Simulation summary

compound, symmetry, system, theory, remark, result, observed
CuS, "P42/mmc, #131", uniaxial strain ε = +3% along [110], r2SCAN meta-GGA, -, calculated band gap 0.0 eV, -
YScN2, "P4/mmm, #123", -, DFT (PBEsol), doubtful, lowest optical phonon at the zone centre (negative if imaginary) -166.3 cm⁻¹, -
Mg5Cu2O7, C2/m, -, r2SCAN meta-GGA, doubtful, formation energy -2.3 eV/atom, -
RuGe, "Pm-3m, #221", same cell size and shape as RuSi, PET-OMAD-S (machine-learned potential), without LO-TO splitting, highest zone-center phonon frequency 225 cm-1, -
TiMo2C3, P-6m2, +4.5% biaxial strain in the (0001) plane, DFT (PBE), -, lattice constant a 3.076 Å; lattice constant c 16.52 Å; density 6.765 g/cm³; mean distance to the nearest neighbour 2.221 Å; shortest distance from Mo to its first shell of neighbours 2.193 Å; longest distance from Mo to its first shell of neighbours 2.271 Å, -
Sc7GaN8, P2/m, -, DFT (PBE), -, density 4.542 g/cm³; mean distance to the nearest neighbour 2.231 Å; lattice constant a 5.518 Å; lattice constant b 3.175 Å; lattice constant c 10.50 Å; β of the conventional cell 99.48 °, -
Ni3Fe, "R-3m, #166", -, DFT (PBEsol), -, volume 11 Å³/atom, Ni3Fe (Pm-3m): volume = 11.14 Å³/atom (diffraction)
Li2TiMoO6, R3, -, DFT (PBE), -, volume 10 Å³/atom, -
Cd2ZnS2Se, P3m1, +1.5% biaxial strain in the (0001) plane, DFT (PBEsol), -, "hole mass (harmonic mean over directions) 0.293 m_e; energy relative to the unstrained cell 2.763 meV/atom; mean in-plane stress, positive in tension 1.402 GPa", -
CuPt-ordered InGaP2, R3m, +0.5% uniaxial strain along [0001], PW91, -, calculated band gap 0.5 eV, "unstrained InGaP2 (R3m): band gap = 1.8 eV (spontaneously ordered sample, approximate value)"
GaAs, -, -, GFN1-xTB (tight binding), -, bulk modulus 56 GPa, bulk modulus = 75.2 GPa (300 K)
cubic Laves phase ZrCo2, -, FM ordering, DFT (PBE), -, density of states within about 0.2 eV of the Fermi level 1.305 states/eV per atom; spin polarisation near the Fermi level -2.53 %; largest spin moment on one atom 0.201 μB, -
TaSiC2, "P63mc, #186", -, DFT (PBE), without LO-TO splitting, highest zone-center phonon frequency 713 cm-1, -
ZnCr2O4, "I41/amd, #141", -, DFT (PBE), -, formation energy -1.9 eV/atom, ZnCr2O4 (Fd-3m): formation enthalpy = -1539 kJ/mol (third-law analysis of published high-temperature equilibria)
ordered Cd0.5Zn0.5Se0.5Te0.5, "P3m1, #156", -, HSE06@PBE, -, calculated band gap 1.6 eV, -
NiBi, "P63/mmc, #194", same cell size and shape as NiSb, DFT (PBEsol), -, "resistivity times mean free path, ρλ (mean over directions) 8.486 10⁻¹⁶ Ω m²; resistivity times mean free path, ρλ (in the basal plane) 8.052 10⁻¹⁶ Ω m²; resistivity times mean free path, ρλ (along c) 9.510 10⁻¹⁶ Ω m²", -